{"compound": "rhombohedral lanthanum nickel manganite", "method": "HSE06", "mean atomic volume [Å3/atom]": 11.5}
{"compound": "In₃Te₂", "space_group": "P-3m1", "method": "r2SCAN", "mean atomic volume [Å3/atom]": 32.8}
{"compound": "NaLi₂Bi", "space_group": "Fm-3m", "method": "r2SCAN+rVV10", "mean atomic volume [Å3/atom]": 20.8}
{"compound": "CaSb₄O₈", "space_group": "P-1", "method": "r2SCAN", "mean atomic volume [Å3/atom]": 15.6}
{"compound": "CaMg₇Zn₈Si₁₆As₃₂", "space_group": "I-4", "method": "r2SCANh", "mean atomic volume [Å3/atom]": 22.6}
{"compound": "LaBiOS₂", "space_group": "P2₁/m", "method": "r2SCAN+rVV10", "mean atomic volume [Å3/atom]": 22.9}
{"compound": "TlInTe", "space_group": "P3m1", "method": "r2SCAN+rVV10", "mean atomic volume [Å3/atom]": 32.8}
{"compound": "Cu₂InAlTe₄", "space_group": "I-4", "method": "r2SCAN+rVV10", "mean atomic volume [Å3/atom]": 28.4}
{"compound": "TiWSi", "space_group": "P-62m", "system": "no spin", "method": "r2SCAN", "mean atomic volume [Å3/atom]": 15.0}
{"compound": "SrMg₄In₈", "space_group": "I4/mmm", "method": "r2SCAN", "mean atomic volume [Å3/atom]": 25.2}
{"compound": "Ca₂₃CrSn₄O₃₂", "space_group": "P2/m", "method": "r2SCANh", "mean atomic volume [Å3/atom]": 14.2}
{"compound": "Sr₂PtAs₂", "space_group": "C2/m", "method": "r2SCAN", "mean atomic volume [Å3/atom]": 25.9}
{"compound": "Sr₂Ru₃O₁₀", "space_group": "C2/m", "method": "r2SCAN+rVV10", "mean atomic volume [Å3/atom]": 13.0}
{"compound": "MgMoN₂", "space_group": "P6₃/mmc", "method": "r2SCAN+rVV10", "mean atomic volume [Å3/atom]": 9.9, "expt.": "volume = 9.68 Å³/atom (298 K, diffraction)"}
{"compound": "Mg₃₂Si₁₅C", "space_group": "Im-3m", "method": "r2SCANh", "mean atomic volume [Å3/atom]": 20.6}
{"compound": "kyawthuite (bismuth antimonate)", "method": "HSE06", "mean atomic volume [Å3/atom]": 13.2, "expt.": "volume = 12.86 Å³/atom (293 K, diffraction)"}